Calculated properties

compound, symmetry, system, method, remark, result, measured
Au3Cu2 intermetallic, "P-3m1, no. 164", "+3.6% strain along the [11-20] axis, no transverse cell relaxation", HSE06, -, calculated electronic band gap 0.00 eV, -
MnWC2, P63/mmc, -, HSE06, -, calculated electronic band gap 0.00 eV, -
cadmium gadolinium oxide (CdGd3O), "R-3m, no. 166", -, HSE06, -, calculated electronic band gap 0.00 eV, -
gadolinium lutetium oxide (GdLuO3), "P6_3/mmc, no. 194", using the GdScO3 cell parameters, PBEsol+SOC, -, magnetization M 1.39 μ_B/atom, -
CaAuBi intermetallic, "P6_3mc, no. 186", "biaxial ε∥ = +3%, (0001) plane", HSE06, -, calculated electronic band gap 0.00 eV, -
niobium tin arsenide (NbSnAs), "P4/nmm, no. 129", -, SevenNet-l3i5 (machine-learned potential), -, stiffness matrix element C44 15.39 GPa; Poisson's ratio (Voigt–Reuss–Hill average) 0.377, -
Ta5Mn3 intermetallic, "P4/mmm, no. 123", uniaxial [001] strain of +1.5%, MACE-MPA-0 (machine-learned potential), -, atomic volume 15.4 Å^3/atom, -
Mn2FeAl5 intermetallic, "Amm2, no. 38", -, SevenNet-l3i5 (machine-learned potential), without LO-TO splitting, maximum zone-center phonon frequency (no LO-TO splitting) 403 1/cm, -
lanthanum yttrium lutetium oxide (La3Y2LuO9), "P3m1, no. 156", -, r2SCAN, -, ΔEf -3.76 eV atom⁻¹, -
ordered PbS0.25Te0.75, "P4/mmm, no. 123", uniaxial [001] strain of -1%, r2SCAN, -, strain energy 1.301 meV per atom; uniaxial stress (tension positive) -1.257 GPa, -
Nb3Au2 intermetallic, "I4/mmm, no. 139", "biaxial ε∥ = +1%, (001) plane", r2SCAN, -, D(E) averaged from about 0.2 eV below to about 0.2 eV above EF 0.642 states/eV per atom; strain energy 2.939 meV per atom; average in-plane stress (tensile positive) 2.786 GPa, -
BaPbHf2O6, Fm-3m, -, HSE06, doubtful, reciprocal of the direction-averaged inverse hole effective mass 1.466 m_0, -
silver manganese tungsten oxide (Ag2MnWO6), "R3, no. 146", -, PBEsol, -, photon energy at which the absorption coefficient reaches 10 μm⁻¹ 1.682 eV; reflectance at 589 nm 36.09 %; refractive index at a wavelength of 589 nm 3.401; k at 589 nm 1.386; refractive index at a wavelength of 193 nm 1.587; k at 193 nm 1.092, -
Li2SrGeSe4, I-42m, -, r2SCAN, -, atomic volume 24.4 Å^3/atom, -
TiPt4Al3 intermetallic, "P4/mmm, no. 123", -, PET-OMat-S (machine-learned potential), -, stiffness matrix element C44 70.89 GPa; Poisson's ratio (Voigt–Reuss–Hill average) 0.397, -
rubidium iron fluoride (Rb2FeF5), "P4/mmm, no. 123", uniaxial [001] strain of -1.5%, HSE06, -, atomic volume 19.6 Å^3/atom, unstrained Rb2FeF5 (Pnma): volume = 16.48 Å³/atom (diffraction)
2H-TaTe2, "P6_3/mmc, no. 194", -, OFR2, -, calculated electronic band gap 0.00 eV, "TaTe2 (C2/m): band gap = 0 eV (metallic, no gap)"
ordered KTa0.5Nb0.5O3, "P4/mmm, no. 123", -, GW (G0W0 from r²SCAN), -, calculated electronic band gap 2.73 eV, KTa0.5Nb0.5O3 (alloy): band gap = 3.6 eV
Pt7Mn4, P-1, -, PET-OMat-S (machine-learned potential), not the ground state, "shear modulus (VRH average) 59.79 GPa; Hill Young's modulus EH 158.7 GPa; Poisson's ratio (Voigt–Reuss–Hill average) 0.327; longitudinal wave speed cL in a polycrystal 3.839 km s⁻¹; speed of sound (shear waves, polycrystal) 1.945 km s⁻¹; elastic-constant Debye temperature TD 262.4 K", -
CrRuIrGa, R3m, -1% uniaxial strain along [1-100], r2SCAN, -, avg. transverse strain εT 0.256 %, -
magnesium cadmium zinc sulfide (MgCd3Zn2S6), "P3m1, no. 156", "biaxial ε∥ = -3%, (11-20) plane", HSE06, -, electron effective mass m* 0.21 m_0, -
rubidium silver bromide (Rb2AgBr7), "I4/mmm, no. 139", -, LAK, -, calculated electronic band gap 0.67 eV, -
M'-TaLuO4, "P2/c, no. 13", "biaxial ε∥ = -0.75%, (010) plane", PET-MAD-S 1.6+D3(BJ) (machine-learned potential), -, strain energy 1.504 meV per atom; average in-plane stress (tensile positive) -2.786 GPa, -
tungsten aluminum oxide (WAlO4), "C2/m, no. 12", "biaxial ε∥ = +1.2%, (001) plane", vdW-DF, -, calculated Eg^dir 1.239 eV, -